Computed values

With HSE06, we obtain for MgZn3O4 [Cm] a calculated band gap of 2.96 eV. Experiment gives MgZn3O4 (alloy, P63mc) a band gap of 3.83 eV (film, optical absorption).